Computed values

Rh₂NbAl in P4/mmm, No. 123 | DFT (r2SCAN) | E_form: -0.84 eV/atom
NaCeS₂ in R3̄m, No. 166 | DFT (r2SCAN) | mean atomic volume: 24.9 A^3/atom
Sc10Ge3Te3 in P-62m | r2SCAN+rVV10 | maximum atomic magnetic moment μ_max: 0.37 μ_B | volume magnetization μ0M: 0.11 T | abs((N_↑ − N_↓)/(N_↑ + N_↓)) at EF: 8 % | energy by which FM order is favored over the best competing order: 6 meV per magnetic atom
Ti5TaN6 in C2/m, dilute Te solute | DFT (r2SCAN) | enthalpy of solution of Te substituting for N: 7.73 eV | solution energy of Te on the N site at saturation: 8.19 eV | ΔV per Te-for-N substitution: 22.9 Å^3
ordered Hf₀.₂₅Ti₀.₇₅C in Cmmm, No. 65 | DFT (r2SCAN) | total magnetic moment per atom: 0.00 μ_B/atom
Ti₃MoGa₂ in Cmmm, No. 65 | r2SCAN, for its lowest face | surface energy: 1.72 J/m2 | workfunction ϕ: 4.34 eV
Hf₆NiSb₂ in P6̄2m, No. 189 | r2SCAN+rVV10 | mass density: 12.50 g cm⁻³ | signed distance to the hull of all other phases (positive above): -68 meV/atom | atomization energy per atom: 6.19 eV/atom | total density of states (TDOS) at EF: 0.53 per eV per atom
anhydrite (CaSO4) in Cmcm, (100) surface | RPBE (remark: relaxed again to a volume 12% larger than its try's) | RPBE adsorption energy of H: 1.62 eV
Sc4Bi3Te in Cmmm, interstitial B | r2SCAN+rVV10 (remark: sensitive to the k-mesh) | Eb of one added B atom: -2.35 eV
ordered Ga₀.₅Al₀.₅Sb in R3m, No. 160, (112̄0) face | the study of adsorption in HSE06+D4 (starting from r2SCAN's structures) | adsorption energy E_ads of CO calculated using HSE06 with the D4 dispersion correction: -0.72 eV
Cu₂HgSnTe₂Se₂ in C2, No. 5 | r2SCAN+rVV10 | mean atomic volume: 26.9 A^3/atom
Al₂Te₄O₁₁ in P1, No. 1 | r2SCAN+D4 | E_form: -1.67 eV/atom
ilmenite-type zinc metatitanate in R3̄, No. 148, (0001) face | RPBE | RPBE adsorption energy of H: 0.93 eV
Pd₇Se₂ in P2₁/c, No. 14 | DFT (r2SCAN) | mass density: 10.53 g cm⁻³ | signed distance to the hull of all other phases (positive above): 17 meV/atom | atomization energy per atom: 3.92 eV/atom | total density of states (TDOS) at EF: 0.48 per eV per atom
La₅Si₃O₁₃ in P6₃/m, No. 176 | DFT (r2SCAN) | elongation of the equilibrium crystal habit: 1.47 | ECS flatness: 1 | surface area fraction of the dominant form on the equilibrium crystal shape: 67 % | weighted surface energy of the Wulff shape: 0.61 J/m2 | formation energy ΔEf for a 5 nm crystallite: -3.425 eV/atom | equilibrium morphology sphericity: 0.90
Sc₅Se₆ in C2/m, No. 12, (010) face | DFT (r2SCAN) | surface energy σ: 0.45 J/m2
C11b FeAl₂ | DFT (r2SCAN) | minimum anti-site pair energy: 1.99 eV
Sr₈ZnMn₃Ge₈O₄S₂₄ in I4̄, No. 82 | DFT (r2SCAN) | modulus of rigidity (G): 21 GPa | E: 56 GPa
CuCd₂AlSeS₃ in Cm, No. 8 | DD-r2SCANH with spin-orbit coupling | Eg^dir − Eg (DD-r2SCANH): 0.00 eV
Mg32WPt16Sn15 in Fmm2 | DFT (r2SCAN) | mass density: 7.83 g cm⁻³
AgZnAl₂ in R3m, No. 160 | RPA on RPBE's orbitals, for r2SCAN's lowest face | surface formation energy calculated within the random-phase approximation (RPA): 0.93 J/m2
Rb2AgNbSe4 in Fddd | r2SCAN+rVV10 | mean atomic volume: 31.6 A^3/atom; vs experiment: volume = 32.20 Å³/atom (diffraction)
Ca₂₄Mg₇ScO₃₂ in Fmmm, No. 69 | r2SCAN0 | theoretical electronic band gap: 0.00 eV
Nb₃VO₈ in Cmmm, No. 65 | r2SCAN+U | mass density: 5.49 g cm⁻³ | signed distance to the hull of all other phases (positive above): 13 meV/atom